r²SCAN+rVV10 gives 2H-TaS2 [P63/mmc] a formation energy of -1.2 eV per atom. Experimentally, TaS2 (P63/mmc) has a formation enthalpy of -354 kJ/mol, or -1.223 eV/atom (powder, Kubaschewski's thermochemical tables).
r2SCAN gives Ba5GeTa36O96 [C2] a formation energy of -3.1 eV per atom.
r²SCAN+rVV10 predicts that SnIn₂ZnO₆ [R3, rhombohedral] has a formation energy of -1.8 eV per atom.
r²SCAN+rVV10 gives Ga₃Ti₁₀Sb₃ [P6̄2m, hexagonal] a formation energy of -0.6 eV per atom.